## β-copper mercury iodide [I-42m]
GLLB-SC results
reciprocal of the direction-averaged inverse hole effective mass: 0.504 m0

## half-Heusler VNiSb
SevenNet-l3i5 (machine-learned potential) results
G_H: 42.37 GPa
polycrystalline Young's modulus (Hill): 114.2 GPa
C11: 199.4 GPa
C12: 86.83 GPa
C44: 34.99 GPa
ν_VRH: 0.347

## Li3NiB3O7 [P-1]
r2SCAN results
highest spin magnetic moment among all atomic sites: 1.690 μ_B

## Zn4SnGeSi2N8 [P1], -2% [100] uniaxial strain
PBE results
reciprocal of the direction-averaged inverse hole effective mass: 0.670 m0
energy relative to the unstrained structure: 4.556 meV/atom
stress along the uniaxial loading direction (positive for tension): -6.098 GPa

## GaBP2 [P3m1]
SCAN results
conduction-band effective mass: 0.31 m0

## Eu2Cu9Co3As7 [P-6]
PBE+U results
E_form: -0.20 eV/atom

## Lu4InNbO10 [Cc]
HSE06 results
theoretical minimum direct band gap: 4.540 eV

## FeCoPtNi [Pmmm]
MACE-MPA-0 (machine-learned potential) results
lowest optical-branch frequency at the BZ center (negative for an imaginary mode): 134.5 cm⁻¹

## dhcp gold, +1.5% axial strain along [0001] at fixed cross-section
PBEsol results
nearest-neighbor distance averaged over all atoms: 2.888 Å
min. Au–1NN distance: 2.888 Å
maximum first-shell Au–neighbour separation r_max: 2.947 Å

## Th2CeO6 [Immm], -0.8% [001] uniaxial strain
r2SCAN results
V/N: 14.2 A^3/atom

## MoSn2S6 [C2/m], ε_biax = -1.2% in the (001) plane
HSE06 results
magnetic moment: 0.22 μB/atom

## MgZn2S3 [Imm2]
PBEsol results
ρ: 3.423 g/cm3
nearest-neighbor distance averaged over all atoms: 2.340 Å
unit-cell edge length a: 3.850 Å
unit-cell parameter b: 11.58 Å
unit cell dimension c: 5.469 Å
⟨d⟩ from the S site to its 4 NNs: 2.364 Å

## TaN (tantalum mononitride) [I41md], ε_biax = -2% in the (001) plane
GLLB-SC results
reciprocal of the direction-averaged inverse hole effective mass: 0.193 m0

## Zr3Si3N8 [C2]
HSE06@PBE results
theoretical minimum direct band gap: 2.842 eV

## Mg2Pb [Fm-3m], +0.75% biaxial strain in the (001) plane
PBE results
V/N: 27.8 A^3/atom
lab value: unstrained Mg2Pb (Fm-3m): volume 26.62 Å³/atom (diffraction)

## W2As3 [C2/m], +1.6% axial strain along [100] at fixed cross-section
r2SCAN+rVV10 results
average DOS within approximately ±0.2 eV of the Fermi level: 0.351 states/eV per atom

## TaCo2Ni [Pmm2]
PBE results
average DOS within approximately ±0.2 eV of the Fermi level: 0.844 states/eV per atom
mean carrier speed at the Fermi energy: 2.737 10⁵ m/s
degree of spin polarisation around E_F: -40.67 %

## BeSc2P2S [P-6m2]
r2SCAN results
remark: without LO-TO splitting
top zone-centre optical mode: 931 cm⁻¹

## NaLiSn4As4 [P2/m], ε_biax = +1.6% in the (001) plane
r2SCAN results
maximum first-shell As–neighbour separation r_max: 3.033 Å
strain perpendicular to the (001) plane: -1.317 %

## In3PAs2 [Imm2]
PET-OMAD-S (machine-learned potential) results
V/N: 27.3 A^3/atom

## SnSi2O6 [C2], constrained to the GeSi2O6 lattice
LDA results
theoretical minimum direct band gap: 3.414 eV

## RuAl2 [I4/mmm], ε_biax = +0.5% in the (001) plane
MACE-MPA-0 (machine-learned potential) results
remark: without LO-TO splitting
top zone-centre optical mode: 416 cm⁻¹

## TiSi4C5 [R3m]
GFN1-xTB (tight binding) results
reciprocal of the direction-averaged inverse hole effective mass: 1.284 m0
G_H: 97.87 GPa
polycrystalline Young's modulus (Hill): 251.0 GPa
C11: 367.3 GPa
C12: 130.3 GPa

## SnGeSSe [Pmc21]
rev-vdW-DF2 results
reciprocal of the direction-averaged inverse hole effective mass: 0.341 m0